When titanium at the gallium position (Ti_{Ga}) in monoclinic Y2GaAlN4 (P2/m, monoclinic) (1 in 4) is calculated with GGA-PBEsol (remark: doubtful), the substitutional energy is -3.13 eV.
When rhombohedral VNiF(11-20) surface (R3m, rhombohedral) (6.6 Å film) is calculated with GGA-PBE, the WF is 3.91 eV.
When wurtzite zinc monoxide(10-10) surface (P6_3mc, hexagonal) (11.4 Å film) is calculated with r2SCAN meta-GGA, the IP is 5.87 eV. In the lab, it shows an ionisation energy of 7.82 eV ((10-10) face).
We ran DFT-LDA on strontium at the cesium position (Sr_{Cs}) in cubic CsRbNaScF6 (F-43m, cubic) (1 in 4) (remark: doubtful: the k-mesh, or the interpolation on it, may be too coarse) and found that its total spin magnetic moment of the cell is 0.923 μ_B and its maximum site-projected spin moment is 0.175 μ_B.
When orthorhombic PtNiGeSi(010) surface (Pmc2_1, orthorhombic) (11.8 Å film) is calculated with DFT-LDA, the density of states N(E) averaged over approximately EF ± 0.2 eV is 0.469 states/eV per atom.
When a (100)-oriented surface of tetragonal Sr2GaTaO6 (strontium gallium tantalate) (I4/m, tetragonal) (8.3 Å film) is calculated with HSE03, the theoretical smallest direct gap is 4.255 eV.
We ran GGA-PBEsol on orthorhombic Th3Rh3AlGa2 (Amm2, orthorhombic) and found that its ΔEf is -0.90 eV/atom.
When orthorhombic ZnCd2S3 (Cmc2_1, orthorhombic) is calculated with GGA-PBE, the maximum zone-centre vibrational frequency of the computational cell is 298.9 cm⁻¹ and the alloy formation enthalpy from the P63mc parent compounds CdS and ZnS is 3.987 meV/atom.
When monoclinic Al4PAs2Sb(010) surface (Cm, monoclinic) (4.1 Å film) is calculated with GGA-PBEsol, the γ_surf is 0.62 J m-2.
We ran GGA-PBEsol on orthorhombic W2Co2BP(010) surface (Pmn2_1, orthorhombic) (5.8 Å film) and found that its WF is 5.01 eV.
When a (001)-oriented surface of monazite-type strontium chromate(VI) (10.3 Å film) is calculated with GGA-PBEsol (remark: doubtful), the IP is 7.34 eV.
When tetragonal GeSiO4(100) surface (P-42_1m, tetragonal) (8.6 Å film) is calculated with PBE+D3, the conduction band minimum below the vacuum level is 5.33 eV.